Simulation summary

- Ti4O7 [P-1]: LAK mean atomic volume 10.8 A^3/atom; vs measured: volume 10.60 Å³/atom (diffraction)
- Ruddlesden–Popper Sr3Ti2O7 [I4/mmm]: BEEF-vdW mean atomic volume 13.3 A^3/atom; vs measured: volume 12.92 Å³/atom (diffraction)
- rock-salt CsF [Fm-3m]: HSE06+D3 mean atomic volume 26.3 A^3/atom; vs measured: volume 27.11 Å³/atom (diffraction)
- UB2 [P6/mmm]: DFT-PBE mean atomic volume 11.0 A^3/atom; vs measured: volume 11.28 Å³/atom (diffraction)
- CeN [Fm-3m]: PET-OMat (a learned potential that was trained on PBE), at its own relaxed structure and not DFT's mean atomic volume 16.1 A^3/atom; vs measured: volume 15.73 Å³/atom (diffraction)
- YAuGe [P63mc]: r²SCANh mean atomic volume 20.8 A^3/atom; vs measured: volume 20.52 Å³/atom (diffraction)
- rutile-type CrO2: DFT (LDA) mean atomic volume 9.0 A^3/atom; vs measured: volume 9.50 Å³/atom (diffraction)
- MgS [F-43m]: PBE0 mean atomic volume 22.7 A^3/atom; vs measured: MgS (Fm-3m): volume 17.61 Å³/atom (diffraction)
- Cs2CdGe3Se8 [P212121]: DFT-PBEsol mean atomic volume 30.9 A^3/atom; vs measured: volume 31.10 Å³/atom (293 K, diffraction)
- B33 HfPt [Cmcm]: optB86b-vdW mean atomic volume 18.6 A^3/atom; vs measured: HfPt (Pm-3m): volume 16.85 Å³/atom (diffraction)
- Th2S3 [Pnma]: DFT-HSE06 mean atomic volume 23.2 A^3/atom; vs measured: volume 23.61 Å³/atom (diffraction)
- Li3BO3 [P21/c]: PBE0 mean atomic volume 8.6 A^3/atom; vs measured: volume 8.74 Å³/atom (diffraction)